In the lab, CsCu2Br3 (Cmcm) shows an optical gap of 3.89 eV (powder, photoluminescence excitation peak at room temperature). At the PBEsol level, CsCu2Br3 in Cmcm shows a calculated band gap of 1.7 eV.
At the WC level, LiMo3O4 in Cmmm (at 20 GPa) shows a calculated band gap of 0.0 eV.
At the PBE level, B7N6Sb in I-4m2 shows a calculated band gap of 0.0 eV.
According to RPBE, CNTaV in P31m (under uniaxial strain of +1.5% in the [11-20] direction, other dimensions fixed) has a calculated band gap of 0.0 eV.